Calculated properties

- InSb in P4/mmm: vdW-DF-C09 cell volume per atom 28.9 Å³/atom [observed: InSb (F-43m): volume 34.12 Å³/atom (diffraction)]
- marcasite FeS$_2$: DFT (r2SCAN) cell volume per atom 13.5 Å³/atom [observed: volume 13.61 Å³/atom (diffraction)]
- monoclinic Ge$_2$SiC in Cm, monoclinic: DFT (r2SCAN) unit cell dimension a 12.09 Å, unit-cell edge length b 3.528 Å, c-axis lattice parameter 6.185 Å, D$_{calc}$ 4.737 g/cc, mean nearest-neighbor separation 2.066 Å, lattice parameter β (conventional cell) 99.88 deg
- In2AlN3 in Imm2, -3.6% uniaxial strain along [001]: HSE06@PBE calculated bandgap 1.66 eV
- monoclinic ordered Cd$_{0.6}$Hg$_{0.2}$Mg$_{0.1}$Zn$_{0.1}$Te in Pm, monoclinic, (001) biaxial strain, ε = +2%: PBE0@PBE calculated bandgap 1.46 eV
- monoclinic ordered W$_{0.25}$Mo$_{0.75}$N in P2/m, monoclinic, (010) biaxial strain, ε = +2.4%: PET-OMAD-S (machine-learned potential) strain energy 23.24 meV atom⁻¹, avg. in-plane stress (+ = tension) 15.78 GPa
- tetragonal BAlSb$_2$ in P-4m2, tetragonal: PBE0 calculated bandgap 1.26 eV
- tetragonal FeCo$_4$ intermetallic in I4/mmm, tetragonal, under uniaxial strain of -2% in the [100] direction: DFT (LDA) density of states within about 0.2 eV of the Fermi energy 1.117 states/eV per atom, spin polarization near the Fermi level -40.21 %, maximum spin magnetic moment on a single atom 2.392 μ_B
- ScTaO4 in I41/a, +2.25% shear strain between [110] and [001]: DFT (PBE) harmonic mean of the directional hole effective masses 1.787 m₀, strain energy 0.023 meV atom⁻¹, shear stress τ 0.018 GPa
- rhombohedral ordered In$_{0.6}$Ga$_{0.2}$Al$_{0.2}$N in R3m, rhombohedral: DFT (r2SCAN) cell volume per atom 13.7 Å³/atom
- Cd2AsPTe6 in Cm, on the lattice of Cd2SbPTe6: PBE+D3(BJ) density of states within about 0.2 eV of the Fermi energy 0.305 states/eV per atom
- argutite (GeO$_2$), (001) biaxial strain, ε = -1%: DFT (PBEsol) unit cell dimension a 4.391 Å, c-axis lattice parameter 2.912 Å, D$_{calc}$ 6.189 g/cc, mean nearest-neighbor separation 1.891 Å, min. O–1NN distance 1.891 Å, maximum distance from O to its first-shell neighbors 1.898 Å [observed: unstrained GeO2 (rutile, P42/mnm): a = 4.39, c = 2.86 Å; unstrained GeO2 (tetragonal, P42/mnm): density 6.239 g/cm³ (298 K)]
- FeNbO4 in Cmmm, no spin: WC (remark: doubtful) density of states within about 0.4 eV of the Fermi energy 0.741 states/eV per atom
- tin telluride SnTe, 2D form: revPBE lowest zone-center optical phonon frequency (negative if imaginary) 42.74 cm-1
- trigonal ordered Hg$_{0.25}$Zn$_{0.75}$S in P3m1, trigonal, (0001) biaxial strain, ε = +0.75%: DFT (PBE) harmonic mean of the directional hole effective masses 0.394 m₀, strain energy 0.832 meV atom⁻¹, avg. in-plane stress (+ = tension) 0.872 GPa
- stannite Cu$_2$MnSnS$_4$ in I-42m, tetragonal, (001) biaxial strain, ε = +0.75%: PET-OMat-S (machine-learned potential) cell volume per atom 20.7 Å³/atom
- orthorhombic iridium platinum germanide IrPtGe$_2$ in Pmn2$_1$, orthorhombic, under 9 GPa: DFT (r2SCAN) maximum distance from Ir to its first-shell neighbors 3.031 Å, volume strain ε$_V$ -4.329 %
- Rb4PtPdF12 in R-3m: PBE0@PBE calculated bandgap 4.56 eV
- hexagonal niobium molybdenum nitride NbMoN$_2$ in P6$_3$/mmc, hexagonal, under uniaxial strain of +2.4% in the [0001] direction: DFT (PBE) cell volume per atom 10.6 Å³/atom
- cubic thulium nickel silicide Tm$_3$Ni$_6$Si$_2$ in Im-3m, cubic: DFT (PBE) ΔE$_f$ -0.69 eV per atom
- Ni in Fm-3m, spins ferromagnetic: DFT (r2SCAN) density of states within about 0.4 eV of the Fermi energy 1.277 states/eV per atom, spin polarization near the Fermi level -77.92 %, maximum spin magnetic moment on a single atom 0.750 μ_B [observed: Ni (Fm-3m): ordered moment 0.62 μB (for Ni, neutron scattering)]
- Sr3ZrSn2O9 in P-3m1: SevenNet-0 (machine-learned potential) (remark: without LO-TO splitting) highest-frequency Γ mode without LO–TO splitting 793 cm-1
- orthorhombic ordered Hf$_{0.5}$Zr$_{0.5}$SiO$_4$ in Amm2, orthorhombic: DFT (PBEsol) ΔE$_f$ -2.77 eV per atom
- ilmenite-type ZnGeO3 in R-3: PET-MAD-S 1.6 (machine-learned potential) incompressibility 191 GPa